DFT results

When unstrained ScPO4 (I41/amd) is measured, the volume is 10.50 Å³/atom (diffraction). According to GGA-PBEsol, pretulite (ScPO$_{4}$) (+0.75% strain applied along the [110] axis) has a V/N of 10.5 Å³/atom.

At the PET-MAD-S 1.6 (machine-learned potential) level, rhombohedral ordered In$_{0.5}$Ga$_{0.5}$Bi (R$\bar{3}$m, rhombohedral) (remark: without LO-TO splitting) shows a highest Γ-point phonon frequency of 104 cm^-1.

According to PBE+rVV10L, hexagonal ZrZnP (P$\bar{6}$2m, hexagonal) has a DOS within ~0.2 eV of E$_{F}$ of 0.584 states/eV per atom.

At the GGA-PBEsol level, monoclinic ZrPt$_{3}$Si$_{4}$ (Pm, monoclinic) shows a lattice constant a of 5.688 Å, a b of 3.624 Å, a c of 6.181 Å, a D$_{calc}$ of 10.28 g/cm3, an average nearest-neighbor distance of 2.473 Å and a lattice angle β of the conventional cell of 90.09 deg.